DFT results

According to OFR2, MoPd3Si5 (P3m1) (remark: doubtful: it includes the strain energy of another functional's geometry) has a formation energy per atom of -0.09 eV per atom.

At the evGW0@r2SCAN level, post-perovskite gallium sesquioxide shows a calculated E_g of 3.51 eV. Measurements on Ga2O3 (C2/m) find a band gap of 4.9 eV (bulk).

At the mBEEF level, HfTiIr2Co2Ga2 (P-4m2) (on the lattice of HfMnIr2Co2Ga2) shows a net spin moment of 0.25 Bohr magnetons per atom.

At the MACE-MPA-0 (machine-learned potential) level, RbDySe2 (R-3m, No. 166) shows an elastic stiffness constant C44 of 20.65 GPa, a ν_VRH of 0.233, a polycrystalline longitudinal elastic wave velocity v_l of 3.480 km/s, a transverse acoustic velocity v_T in polycrystalline form of 2.053 km/s and a Debye temperature from elastic constants of 214.7 K.

At the DFT-HSE06 level, CrRb3Te4 (I-43m, No. 217) (-1.5% biaxial strain in the (001) plane) shows a largest atomic spin magnetic moment of 2.928 Bohr magnetons.

At the PET-MAD-S 1.6 (machine-learned potential) level, stannous telluride (SnTe) (P63/mmc, No. 194) (on the lattice of PbTe) shows a G_VRH of 18.91 GPa, a polycrystalline Young's modulus (Hill) of 46.87 GPa, an elastic stiffness constant C11 of 47.29 GPa, an elastic stiffness constant C12 of 19.06 GPa, an elastic stiffness constant C13 of 20.10 GPa and an elastic stiffness constant C33 of 57.56 GPa. When unstrained SnTe (Fm-3m) is measured, the shear modulus is 20.8 GPa (isotropic average of measured elastic constants) and the Young's modulus is 51.2 GPa (ultrasonic pulse echo).

At the DFT (LDA) level, Sn2Ru (I4/mcm, No. 140) shows a N(E) within ~0.4 eV of E_F of 0.692 states/eV per atom.

According to SevenNet-0 (machine-learned potential), Pt12Ni2Ru (I4/m) has an elastic stiffness constant C44 of 84.99 GPa, a ν_VRH of 0.400, a polycrystalline longitudinal elastic wave velocity v_l of 3.860 km/s, a transverse acoustic velocity v_T in polycrystalline form of 1.577 km/s and a Debye temperature from elastic constants of 215.6 K.

At the DFT-HSE06 level, AgKC2N2 (R-3m, No. 166) shows a calculated E_g of 4.93 eV.

At the MACE-MPA-0 (machine-learned potential) level, In4Au (I41/a, No. 88) (remark: without LO-TO splitting) shows a highest-frequency Γ mode without LO–TO splitting of 120 cm-1.

At the MACE-MPA-0 (machine-learned potential) level, InB3P2Sb2 (Cmm2) (remark: doubtful: it relaxed to a cell whose proportions differ from the given one's by over 8%; without LO-TO splitting) shows a highest-frequency Γ mode without LO–TO splitting of 457 cm-1.

According to DFT-HSE06, KCsI2O6 (Pm, No. 6) (+1.5% biaxial strain in the (001) plane) has a mean atomic volume of 20.0 Å³/atom.

According to DFT (LDA), Sn2Zn2GeO8 (C2/m, No. 12) has a mean atomic volume of 11.6 Å³/atom.

At the DFT-r2SCAN level, RuFeK2O6 (R3m, No. 160) (-0.5% uniaxial strain along [0001]) shows a net spin moment of 0.18 Bohr magnetons per atom.

At the DFT-r2SCAN level, PbRhHf (Pnma, No. 62) (on the lattice of HfRhGe) shows a mean nearest-neighbour (NN) spacing of 2.602 Å and a mean Pb-site bond distance (CN = 9) of 2.721 Å.

According to DFT (LDA), Fe2Ni (P-3m1) has a net spin moment of 1.84 Bohr magnetons per atom.

At the DFT-HSE06 level, GaCd2LiTe4 (I-42m, No. 121) shows a formation energy per atom of -0.67 eV per atom.

At the DFT-HSE06 level, Ni4Cu4Ru (I4/mmm, No. 139) shows a mean atomic volume of 12.0 Å³/atom.

At the DFT (LDA) level, MoRh6Ga (P4/mmm) (+2.4% uniaxial strain along [100]) shows a N(E) within ~0.2 eV of E_F of 0.717 states/eV per atom.

According to DFT-PBEsol, W2Se (C2/m, No. 12) has a mean atomic volume of 17.6 Å³/atom.

According to DFT-HSE06, PtVNb2 (P42/mmc, No. 131) (spins ferromagnetic) has a N(E) within ~0.4 eV of E_F of 0.568 states/eV per atom, a spin polarization near E_F of 0.06 % and a largest atomic spin magnetic moment of 1.171 Bohr magnetons.

According to DFT-PBEsol, Pd5Co (P-6m2, No. 187) (-0.8% biaxial strain in the (0001) plane) has a lattice constant a of 2.691 Å, a unit cell dimension c of 13.29 Å, a theoretical density of 11.77 g cm⁻³, a mean nearest-neighbour (NN) spacing of 2.624 Å, a shortest Co nearest-neighbour distance of 2.557 Å and a longest Co–X distance (X = first-shell neighbor) of 2.691 Å.

At the rev-vdW-DF2 level, CuAu7 (I4/mmm, No. 139) (remark: doubtful) shows a N(E) within ~0.2 eV of E_F of 0.258 states/eV per atom.

According to BEEF-vdW, Sn4Ru (P3121, No. 152) has a formation energy per atom of -0.08 eV per atom.